Q: What does r2SCAN+rVV10 shifted to the HSE06 gap give for triclinic C16H12Cl2O2 (P-1, triclinic)?
A: The E_onset (direct absorption, α = 1/μm) is 3.96 eV, the calculated absorption edge offset above E_g is 0.06 eV, the E_onset (direct absorption, α = 10/μm) is 4.53 eV, the direct absorption coefficient at 589 nm is 0.00 per μm and the ideal solar cell efficiency for a 0.5 μm thick absorber with direct absorption only is 0.0 %.

Q: What does r²SCAN give for hexagonal Y4InN3 (P6_3/mmc, hexagonal)?
A: The occupation n_4d per Y atom is 1.6, the occupied Y 4d band centre relative to E_F is -3.00 eV, the occupation n_5s per In atom is 1.2, the occupied In 5s band centre relative to E_F is -4.93 eV, the occupation n_5p per In atom is 2.2 and the occupied In 5p band centre relative to E_F is -1.66 eV.

Q: What does r2SCAN + SOC give for monoclinic C12H11N3 (P2_1, monoclinic)?
A: The spin-orbit-induced spin splitting in the valence band is 0.00 meV and the conduction-band spin splitting is 0.00 meV.

Q: What does r2SCAN+U give for CoFe3V2(PO4)6 (P1)?
A: The effective DOS N_v (T = 300 K) is 1.1e+21 cm^-3, the separation of the two highest valence bands in the VBM spin channel is 0.16 eV and the energy offset to the valence-band maximum of the other spin channel is 0.02 eV.

Q: What does r2SCAN+U give for triclinic MgFe4(PO4)4 (P1, triclinic)?
A: The formation enthalpy is -2.2 eV atom⁻¹.

Task: estimate the r²SCAN result for hexagonal TmRhIn (P-62m, hexagonal).
Answer: absorptive part of the interband relative permittivity at 0.5 eV 100, absorptive part of the interband relative permittivity at 0.75 eV 72, absorptive part of the interband relative permittivity at 1 eV 38, absorptive part of the interband relative permittivity at 1.25 eV 28, absorptive part of the interband relative permittivity at 1.5 eV 18 and absorptive part of the interband relative permittivity at 2 eV 12

Task: estimate the r²SCAN result for rhombohedral Zn3InGaO6 (R3m, rhombohedral).
Answer: electron band mass 0.23 m_e
In experiments on Zn3InGaO6 (R-3m), the electron mass is 0.2 m_e (Seebeck coefficient against carrier density).

Q: What does r2SCAN+rVV10 give for C13H19ClO3 (P21)?
A: The ΔE(VB1–VB2) is 0.00 eV.

Task: estimate the r2SCAN shifted to the HSE06 gap result for orthorhombic RbNaMo3O10 (Pnma, orthorhombic).
Answer: refractive index n_a at 589 nm 2.10, refractive index n_b at 589 nm 2.07 and index of refraction for c-polarized light (589 nm) 2.07

Task: estimate the r2SCAN+rVV10 result for La6As2Se3S (C2/m).
Answer: absorptive part of the interband relative permittivity at 0.5 eV 28, absorptive part of the interband relative permittivity at 0.75 eV 5.8, absorptive part of the interband relative permittivity at 1 eV 2.1, absorptive part of the interband relative permittivity at 1.25 eV 1.3, absorptive part of the interband relative permittivity at 1.5 eV 0.95 and absorptive part of the interband relative permittivity at 2 eV 1.4

Task: estimate the r2SCAN+U+rVV10 result for monoclinic CoMn5O12 (C2/m, monoclinic).
Answer: μ_0M_s 1.00 T

Q: What does r2SCAN+rVV10 give for rhombohedral Rb3Na3CdBr8 (R-3m, rhombohedral)?
A: The occupation n_4p per Rb atom is 6.0, the normalized first moment of the occupied Rb 4p projected density of states about the VBM is -9.06 eV, the occupation n_4d per Cd atom is 10, the normalized first moment of the occupied Cd 4d projected density of states about the VBM is -6.65 eV, the occupation n_4p per Br atom is 5.7 and the normalized first moment of the occupied Br 4p projected density of states about the VBM is -0.81 eV.

Task: estimate the r²SCAN result for trigonal V6CrFe2 (P-3m1, trigonal).
Answer: ⟨V_Bader⟩(V) 11.8 Å^3, ⟨V_Bader⟩(Cr) 14.4 Å^3 and ⟨V_Bader⟩(Fe) 14.0 Å^3

Q: What does r²SCAN give for cubic AgInGa (F-43m, cubic)?
A: The mean atoms-in-molecules (AIM) charge on Ag is -0.56 e, the mean atoms-in-molecules (AIM) charge on In is 0.43 e and the mean atoms-in-molecules (AIM) charge on Ga is 0.13 e.

Task: estimate the r²SCAN result for monoclinic TiMo4Cr (C2/m, monoclinic).
Answer: ⟨V_Bader⟩(Ti) 9.8 Å^3, ⟨V_Bader⟩(Mo) 16.9 Å^3 and ⟨V_Bader⟩(Cr) 12.7 Å^3

Task: estimate the r²SCAN result for tetragonal Na2MnGeS4 (I-4, tetragonal).
Answer: E_hull 14 meV/atom, atomisation energy per atom 3.65 eV atom⁻¹ and D_calc 2.66 g/cm3

Q: What does r²SCAN give for orthorhombic AcCu2GaS4 (I222, orthorhombic)?
A: The electron band mass is 0.48 m_e.

Task: estimate the r²SCAN result for rhombohedral Pt6Ga8Ge (R-3, rhombohedral).
Answer: absorptive part of the interband relative permittivity at 0.5 eV 36, absorptive part of the interband relative permittivity at 0.75 eV 33, absorptive part of the interband relative permittivity at 1 eV 26, absorptive part of the interband relative permittivity at 1.25 eV 24, absorptive part of the interband relative permittivity at 1.5 eV 24 and absorptive part of the interband relative permittivity at 2 eV 25

Task: estimate the r²SCAN result for monoclinic Ag5SbO5 (C2/m, monoclinic).
Answer: calculated min. direct gap 0.42 eV and bandgap calculated with spin–orbit coupling (SOC) 0.27 eV

Task: estimate the r2SCAN+U result for triclinic Ni2FeGeO6 (P1, triclinic).
Answer: mean atoms-in-molecules (AIM) charge on Ni 1.40 e, mean atoms-in-molecules (AIM) charge on Fe 1.94 e, mean atoms-in-molecules (AIM) charge on Ge 2.52 e and mean atoms-in-molecules (AIM) charge on O -1.21 e

Task: estimate the r2SCAN+U result for Ca6Co3RhO12 (P-1).
Answer: elastic stiffness C11 209 GPa, elastic stiffness C12 97.7 GPa, elastic stiffness C13 103 GPa, elastic stiffness C22 216 GPa, elastic stiffness C23 87.1 GPa and elastic stiffness C33 201 GPa

Q: What does r2SCAN+rVV10 give for monoclinic C6H2Cl3OTl (C2/c, monoclinic)?
A: The ΔE(VB1–VB2) is 0.00 eV.

Task: estimate the r2SCAN+U result for monoclinic ZnNiGaO4 (C2/c, monoclinic).
Answer: dE_g/dP 0.2 meV/GPa, calculated change in band gap per unit volumetric strain -0.04 eV, calculated a_V (lowest direct gap) -0.42 eV, d ln μ/d ln V of the magnetic moment μ 1.03 and bulk modulus (K) 191 GPa

Q: What does r²SCAN give for orthorhombic NaHg2F5 (Cmcm, orthorhombic)?
A: The principal component of the electric field gradient at the sodium site is 0.94 ×10²¹ V/m², the asymmetry parameter of the electric field gradient at Na is 0.36, the absolute value of the nuclear quadrupole coupling constant of sodium is 2.36 MHz and the position of the highest-frequency peak in the sodium NQR spectrum is 1.20 MHz.